First-principles data

We ran LAK on V2B (I4/mcm) (remark: doubtful: it includes the strain energy of another functional's geometry) and found that its energy of formation is -0.59 eV per atom.

We ran HISS on K₃NbSe₂Te₂ (Fmm2) and found that its mean electron mass is 0.99 electron masses.

We ran PBEsol+DMFT on Y2CoTiO6 (R-3) and found that its largest lasting moment of a d shell in the paramagnet is 2.802 μB and its largest instantaneous moment of a d shell is 2.841 μB.

We ran DFT (PBEsol) on RbCdCO₃F (P6̄m2) and found that its volume is 14.6 Å³ per atom. Experimentally, RbCdCO3F (P-6c2) has a volume of 15.23 Å³/atom (293 K, diffraction).

When SrCuNi₂F₈ (Cmmm) is calculated with HSE06 hybrid DFT, the net moment is 0.42 μB per atom.

When Li₉BiSb₂ (Immm) (-1.5% biaxial strain parallel to (001)) is calculated with mTASK, the hole mass (harmonic mean over directions) is 0.323 m_e.

When Fe5Pb (P4/mmm) (no spin) is calculated with vdW-DF, the calculated band gap is 0.00 eV.

We ran DFT (PBEsol) on HfZrCu₂Ga₂ (P3̄m1) and found that its density of states within about 0.4 eV of the Fermi level is 0.643 states/eV per atom.

We ran r2SCAN meta-GGA on LaZn₄ (Cmcm) and found that its lattice constant a is 6.287 Å, its lattice constant b is 10.20 Å, its lattice constant c is 6.035 Å, its density is 6.874 g/cm³, its mean distance to the nearest neighbour is 2.657 Å and its shortest distance from Zn to its first shell of neighbours is 2.481 Å. Experimentally, it has a = 6.34, b = 10.312, c = 6.122 Å (296 K, diffraction, on the paper's own axes).

When Sr₂PbO₄ (I4/mmm) is calculated with HSE06 hybrid DFT, the calculated band gap is 2.55 eV. Experimentally, Sr2PbO4 (Pbam) has an optical gap of 1.75 eV (roughly, at room temperature, by diffuse reflectance, on a powder).

When LaNiO₂ (P4/mmm) is calculated with OFR2, the net moment is 0.18 μB per atom.

We ran MN15 on MgCdTe₂ (Pmc2₁) and found that its calculated band gap is 3.24 eV.

When Ir2Rh4Al3Ga3 (Pmmm) is calculated with r2SCAN meta-GGA, the longest distance from Al to its first shell of neighbours is 2.599 Å.

We ran r2SCAN+rVV10 on C12H12Br4CuN2 (P-1) (+1.6% biaxial strain in the (100) plane) and found that its volume is 12.1 Å³ per atom. In the lab, unstrained C12H12Br4CuN2 (P-1) shows a volume of 12.62 Å³/atom (120 K, diffraction).

When ScNbO₄ (P4̄m2) (cell parameters taken from YNbO₄) is calculated with DFT (PBEsol) (remark: doubtful), the mean electron mass is 0.61 electron masses.

We ran r2SCAN meta-GGA on MnFe5Co2 (Pmmm) (on the lattice of MnFe5Pd2) and found that its density of states within about 0.2 eV of the Fermi level is 0.630 states/eV per atom, its spin polarisation near the Fermi level is -55.35 % and its largest spin moment on one atom is 3.673 μB.